## Al$_{3}$Ga$_{3}$InAs$_{7}$ [R3m, No. 160], In$_{Ga}$[0] (site 1 of 3), supercell of 42 atoms
HSE results
calculated maximum gap around the Fermi energy: 1.175 eV
calculated energy separation between the highest filled and lowest empty states: 1.175 eV

## Al$_{5}$Ga$_{2}$As$_{4}$Sb$_{3}$ [R3m, No. 160]
HSE results
calculated maximum gap around the Fermi energy: 0.524 eV
calculated energy separation between the highest filled and lowest empty states: 0.524 eV

## ordered Sn$_{0.2}$Si$_{0.8}$ [Cm, No. 8]
r²SCAN results
calculated maximum gap around the Fermi energy: 0.227 eV
calculated energy separation between the highest filled and lowest empty states: 0.227 eV

## lithium niobate-type magnesium titanate, Sc$_{Ti}$, 1 out of 8
DD-r2SCANH results
calculated maximum gap around the Fermi energy: 4.911 eV
calculated energy separation between the highest filled and lowest empty states: 0.000 eV
net spin magnetization integrated over the cell: 1 Bohr magnetons
maximum local spin moment: 0.183 Bohr magnetons
lab value: undoped MgTiO3 (geikielite, R-3): band gap 3.7 eV

## InKSbH [R3m, No. 160], v$_{Sb}$[0], supercell of 52 atoms
DD-r2SCANH results
calculated maximum gap around the Fermi energy: 0.818 eV
maximum local spin moment: 0.077 Bohr magnetons

## LaPS [Pnma, No. 62]
mBEEF results
calculated maximum gap around the Fermi energy: 0.705 eV
calculated energy separation between the highest filled and lowest empty states: 0.705 eV

## ordered In$_{0.75}$Ga$_{0.25}$P [Pm, No. 6], Fe$_{Ga}$, 1 out of 4
DD-r2SCANH results
calculated maximum gap around the Fermi energy: 1.059 eV
calculated energy separation between the highest filled and lowest empty states: 1.059 eV
net spin magnetization integrated over the cell: 5 Bohr magnetons
maximum local spin moment: 3.741 Bohr magnetons
lab value: In0.75Ga0.25P (P63mc): band gap 1.6 eV (nanostructure, 10 K, photoluminescence assigned to band-to-band emission)

## Bi2S3O12 [C2/c], H substituting for O (site 1 of 6), 1 in 24
HSE results
calculated maximum gap around the Fermi energy: 2.675 eV
calculated energy separation between the highest filled and lowest empty states: 2.213 eV
net spin magnetization integrated over the cell: 1 Bohr magnetons
maximum local spin moment: 0.249 Bohr magnetons

## ScAl5N6 [P-4m2], neutral N vacancy (site 2 of 3), 48-atom cell
HSE results
calculated maximum gap around the Fermi energy: 2.511 eV
calculated energy separation between the highest filled and lowest empty states: 0.000 eV

## silver thioarsenate [Pmn2$_{1}$, No. 31], Bi$_{Ag}$ (site 1 of 2), 1 out of 12
r²SCAN results
calculated maximum gap around the Fermi energy: 1.190 eV
calculated energy separation between the highest filled and lowest empty states: 1.190 eV

## SnGe$_{2}$SiO$_{8}$ [Cmmm, No. 65], v$_{Ge}$[0], supercell of 24 atoms
r²SCAN results
calculated maximum gap around the Fermi energy: 2.155 eV
calculated energy separation between the highest filled and lowest empty states: 0.000 eV

## Y2O2Te [I4/mmm], neutral H interstitial, 25-atom cell
GGA-PBEsol results
calculated maximum gap around the Fermi energy: 1.583 eV
calculated energy separation between the highest filled and lowest empty states: 0.000 eV

## anatase titanium dioxide [I4$_{1}$/amd, No. 141], Rh$_{Ti}$, 1 out of 10
GGA-PBEsol results
calculated maximum gap around the Fermi energy: 1.284 eV
calculated energy separation between the highest filled and lowest empty states: 0.000 eV
lab value: undoped TiO2 (anatase, I41/amd): band gap 3.2 eV (bulk)

## BiAs2S4 [P1], Ge substituting for As (site 4 of 4), 1 in 8
HSE results
calculated maximum gap around the Fermi energy: 0.935 eV
calculated energy separation between the highest filled and lowest empty states: 0.000 eV

## Ba3Y4O9 [R3]
HSE results
calculated maximum gap around the Fermi energy: 4.857 eV
calculated energy separation between the highest filled and lowest empty states: 4.857 eV
lab value: band gap 5.59 eV (powder, diffuse reflectance)

## Al$_{3}$InAsSb$_{3}$ [Pm, No. 6], As$_{Sb}$[0] (next to 4 Al), supercell of 32 atoms
r²SCAN results
calculated maximum gap around the Fermi energy: 0.544 eV
calculated energy separation between the highest filled and lowest empty states: 0.544 eV